Simulation summary

| formula | symmetry | case | functional | remark | result | lab value |
|---|---|---|---|---|---|---|
| NbNi3 | No. 139 | at a pressure of 6 GPa | DFT (PBEsol) | - | density of states within about 0.2 eV of the Fermi level 0.405 states/eV per atom; mean Fermi velocity 4.125 10⁵ m/s | - |
| NiAs-type SnCu | - | - | r²SCAN+SOC | - | density of states within about 0.2 eV of the Fermi level 0.319 states/eV per atom; mean Fermi velocity 11.70 10⁵ m/s | - |
| IrPt3Si4 | No. 6 | applied [001]–[010] shear of +4.5% | DFT (PBE) | - | density of states within about 0.2 eV of the Fermi level 0.249 states/eV per atom; energy relative to the unstrained cell 9.763 meV/atom; shear stress 4.564 GPa | - |
| CoPtNi2Al4 | I4/mmm | - | DFT (PBE) | - | density of states within about 0.2 eV of the Fermi level 0.505 states/eV per atom; spin polarisation near the Fermi level -21.53 %; largest spin moment on one atom 0.829 μB | - |
| zirconium(III) nitride | No. 194 | with the lattice vectors of TaN | r²SCAN+rVV10 | - | density of states within about 0.2 eV of the Fermi level 0.435 states/eV per atom; mean Fermi velocity 5.623 10⁵ m/s | - |
| MnPdCoPt5 | Pmm2 | - | DFT (PBE) | - | density of states within about 0.2 eV of the Fermi level 1.187 states/eV per atom; spin polarisation near the Fermi level -6.15 %; largest spin moment on one atom 3.477 μB | - |
| AuZn2 | No. 139 | with the lattice vectors of AuCu2 | DFT (PBEsol) | - | density of states within about 0.2 eV of the Fermi level 0.195 states/eV per atom; mean Fermi velocity 12.51 10⁵ m/s | - |
| In2AuSb3 | Imm2 | - | DFT (PBEsol) | - | density of states within about 0.2 eV of the Fermi level 0.446 states/eV per atom; shear modulus (Hill average) 6.40 GPa; Young's modulus (Hill average) 18.37 GPa; Poisson's ratio (Hill average) 0.435; longitudinal speed of sound in a polycrystal 2.870 km/s; transverse speed of sound in a polycrystal 0.974 km/s | - |
| trinickel phosphide | No. 194 | - | revPBE | - | density of states within about 0.2 eV of the Fermi level 0.825 states/eV per atom | - |
| Ti2SSe3 | - | two-dimensional crystal | MS2 | - | density of states within about 0.2 eV of the Fermi level 0.195 states/eV per atom | - |
| TiTaW6 | No. 47 | -0.8% biaxial strain parallel to (001) | DFT (PBEsol) | - | density of states within about 0.2 eV of the Fermi level 0.483 states/eV per atom; energy relative to the unstrained cell 3.146 meV/atom; mean in-plane stress, positive in tension -3.738 GPa | - |
| PdCoGaAl | No. 99 | at a pressure of 2 GPa | DFT (PBEsol) | - | density of states within about 0.2 eV of the Fermi level 0.458 states/eV per atom; mean Fermi velocity 5.214 10⁵ m/s; spin polarisation near the Fermi level 12.68 %; largest spin moment on one atom 0.470 μB | - |
| bismuth iron oxide | No. 160 | - | DFT (PBEsol) | - | density of states within about 0.2 eV of the Fermi level 0.552 states/eV per atom; spin polarisation near the Fermi level -57.76 %; largest spin moment on one atom 2.513 μB; energy relative to the C2/m structure 14.80 meV/atom | BiFeO3 (rhombohedrally distorted perovskite, R3c): ordered moment = 4.11 μB (single crystal, for Fe) |
| Hf2Mo2C3 | R3m | - | DFT (PBE) | - | density of states within about 0.2 eV of the Fermi level 0.558 states/eV per atom | - |
| molybdenum monophosphide | No. 194 | - | DFT-LDA | - | density of states within about 0.2 eV of the Fermi level 0.417 states/eV per atom | - |
| SnMoSSe3 | No. 156 | - | DFT-LDA | - | density of states within about 0.2 eV of the Fermi level 0.364 states/eV per atom | - |
| TiNiSi4 | No. 22 | - | DFT (PBE) | - | density of states within about 0.2 eV of the Fermi level 0.597 states/eV per atom | - |
| Si7C | No. 215 | - | DFT (PBE) | doubtful | density of states within about 0.2 eV of the Fermi level 0.048 states/eV per atom | - |
| SnSeTe | - | two-dimensional crystal | DFT (PBE) | - | density of states within about 0.2 eV of the Fermi level 0.631 states/eV per atom | - |
| gallium sesquitelluride | - | two-dimensional crystal | optB88-vdW | - | density of states within about 0.2 eV of the Fermi level 0.463 states/eV per atom | - |
| Pt2AgCu5 | No. 65 | -0.75% biaxial strain parallel to (010) | DFT-LDA | doubtful | density of states within about 0.2 eV of the Fermi level 0.380 states/eV per atom | - |
| InAgAu2Sn2 | No. 71 | - | DFT (PBEsol) | - | density of states within about 0.2 eV of the Fermi level 0.419 states/eV per atom | - |
| AlBNSb | No. 160 | - | PBE+SOC | - | density of states within about 0.2 eV of the Fermi level 0.136 states/eV per atom | - |
| TiW2 | No. 65 | - | r²SCAN+rVV10 | - | density of states within about 0.2 eV of the Fermi level 0.886 states/eV per atom | - |